Computed values

crystal  symmetry  system  method  V/N [Å³/atom]  measured
SrAu₂CuGe  Imm2  -  PBEsol  20  -
Mg₃Ca  Fm3̄m  -  r2SCAN  26  -
B₄NAs₂Sb  I4̄2m  0.5 GPa  PBEsol  12  -
Ti3Mo2Cu  P4/mmm  -  HSE06  15  -
ordered Sc₀.₂Ga₀.₄Al₀.₄N  R3m  (0001)-plane biaxial strain: +0.5%  r2SCAN  12  -
Rh₂CdSn₃  Fmmm  -  PBEsol  21  -
AgIn2Ga3S4Se4  P2  -  PET-OMat-S (machine-learned potential)  26  -
CaCuIn₂  Cmcm  2 GPa  vdW-DF-cx  21  CaCuIn2 (Cmcm) at ambient pressure: volume 22.09 Å³/atom (diffraction)